{"compound": "Ta6SiC2", "space_group": "No. 140", "method": "DFT-r2SCAN", "volume [Å³ per atom]": 14.8}
{"compound": "CrVMo2O6", "space_group": "No. 146", "method": "r2SCAN+U", "volume [Å³ per atom]": 11.0}
{"compound": "YNb2Mo2Fe8", "space_group": "No. 191", "method": "DFT-r2SCAN", "volume [Å³ per atom]": 14.4}
{"compound": "LiH5TeO6", "space_group": "No. 1", "method": "r2SCAN+rVV10", "volume [Å³ per atom]": 8.4}
{"compound": "ordered GeSe0.5S1.5", "space_group": "No. 7", "method": "DFT-r2SCAN", "volume [Å³ per atom]": 25.3}
{"compound": "FeOs2O6", "space_group": "No. 5", "method": "r2SCAN+U", "volume [Å³ per atom]": 10.4}
{"compound": "BiCu2F7", "space_group": "No. 15", "method": "DFT-r2SCAN", "volume [Å³ per atom]": 15.4}
{"compound": "BaCa", "space_group": "Pm-3m", "method": "DFT-PBE", "volume [Å³ per atom]": 52.7}
{"compound": "A-site-ordered perovskite CaCu3Mn4O12", "method": "DFT-r2SCAN", "volume [Å³ per atom]": 9.2, "experimental value": "volume 9.49 Å³/atom (diffraction)"}
{"compound": "Y2ThS4", "space_group": "No. 123", "method": "DFT-r2SCAN", "volume [Å³ per atom]": 24.5}
{"compound": "NbNiAl", "space_group": "No. 63", "method": "DFT-PBE", "volume [Å³ per atom]": 14.2}
{"compound": "CoPS", "space_group": "No. 31", "method": "r2SCAN+rVV10", "volume [Å³ per atom]": 13.3}
{"compound": "Na2LiAs", "space_group": "No. 194", "method": "DFT-PBE", "volume [Å³ per atom]": 22.0}
{"compound": "Na2TiIrO6", "space_group": "P21/c", "method": "DFT-r2SCAN", "volume [Å³ per atom]": 10.8}
{"compound": "RaPdI6", "space_group": "No. 148", "method": "r2SCAN+rVV10", "volume [Å³ per atom]": 37.5}
{"compound": "Rb2Mn5S6", "space_group": "No. 22", "method": "DFT-PBE", "volume [Å³ per atom]": 25.2}
{"compound": "NiCuAl2", "space_group": "No. 225", "method": "DFT-r2SCAN", "volume [Å³ per atom]": 12.2}
{"compound": "C6H3N2Br5", "space_group": "No. 1", "method": "r2SCAN+D4", "volume [Å³ per atom]": 18.6}
{"compound": "PaSi3", "space_group": "No. 221", "method": "DFT-r2SCAN", "volume [Å³ per atom]": 17.3}
{"compound": "Cs2OsO4Br2", "space_group": "No. 160", "method": "r2SCAN+rVV10", "volume [Å³ per atom]": 31.5}
{"compound": "CrTaO4", "space_group": "No. 13", "method": "DFT-r2SCAN", "volume [Å³ per atom]": 10.7}
{"compound": "Li2BeGeO4", "space_group": "No. 20", "method": "r2SCAN+rVV10", "volume [Å³ per atom]": 9.5}
{"compound": "Rb2Au2Sb", "space_group": "No. 164", "method": "DFT-r2SCAN", "volume [Å³ per atom]": 34.7}
{"compound": "NpHfC2", "space_group": "No. 225", "method": "r2SCAN+rVV10", "volume [Å³ per atom]": 12.5}
{"compound": "RbAuHfTe3", "space_group": "No. 11", "method": "r2SCAN+rVV10", "volume [Å³ per atom]": 31.2}
{"compound": "CuSb2As2I", "space_group": "No. 2", "method": "DFT-r2SCAN", "volume [Å³ per atom]": 30.0}
{"compound": "Ba2BiNbO6", "space_group": "No. 146", "system": "no spin", "method": "DFT-PBE", "volume [Å³ per atom]": 16.2}
{"compound": "Y2Co7", "space_group": "No. 166", "method": "DFT-PBE", "volume [Å³ per atom]": 14.3}
{"compound": "Th6GeSi2", "space_group": "No. 140", "method": "DFT-r2SCAN", "volume [Å³ per atom]": 27.5}
{"compound": "La2ZnSi3", "space_group": "No. 191", "method": "DFT-PBE", "volume [Å³ per atom]": 21.9}
{"compound": "Tl2NbOF5", "space_group": "No. 107", "method": "r2SCAN+rVV10", "volume [Å³ per atom]": 17.7}
{"compound": "LiBiSe2", "space_group": "No. 166", "method": "HSEsol", "volume [Å³ per atom]": 23.3}